First-principles data

According to r²SCAN, Pd2Pt6Si in Immm (-0.5% uniaxial strain along [010]) has a density of states within about 0.2 eV of the Fermi level of 0.982 states/eV per atom, an energy relative to the unstrained cell of 0.214 meV/atom and a uniaxial stress, positive in tension of -1.130 GPa. According to CHGNet 0.3.0 (machine-learned potential), Sc3CoPt2 in P4/mmm (at 12 GPa) (remark: doubtful: it relaxed to a cell whose proportions differ from the given one's by over 8%) has a volume of 16 Å³ per atom. At the r²SCAN level, rhombohedral Pb$_{5}$SSe$_{2}$Te$_{2}$ in R$\bar{3}$m (R$\bar{3}$m ordering, 43% unlike pairs) shows a volume of 31 Å³ per atom. At the LDA (VWN) level, cubic Ni (nickel) in Fm$\bar{3}$m (+0.5% biaxial strain parallel to (110)) shows a density of states within about 0.2 eV of the Fermi level of 1.731 states/eV per atom, a mean Fermi velocity of 2.761 10⁵ m/s, a spin polarisation near the Fermi level of -79.56 % and a largest spin moment on one atom of 0.612 μB. Measurements on unstrained Ni (Fm-3m) find an ordered moment of 0.62 μB (for Ni, neutron scattering). According to HSE06, LN-type zinc metatitanate ([0001], [1$\bar{1}$00] shear strain component = +1.5%) has a calculated smallest direct gap of 4.617 eV, an energy relative to the unstrained cell of 0.496 meV/atom and a shear stress of 1.025 GPa. Experimentally, unstrained ZnTiO3 (R-3) has a band gap of 3.1 eV. According to r²SCAN, monoclinic CuSb in P2$_{1}$/m (pressurized to 2 GPa) has a volume of 18 Å³ per atom. At the r²SCAN level, monoclinic Na$_{5}$NpO$_{6}$ in C2/m (+2.25% biaxial strain parallel to (100)) shows a static permittivity of 14. At the LAK level, trigonal Sn$_{4}$TiSe$_{8}$Te$_{2}$ in P3m1 (remark: doubtful: it includes the strain energy of another functional's geometry) shows an energy of formation of -0.4 eV per atom.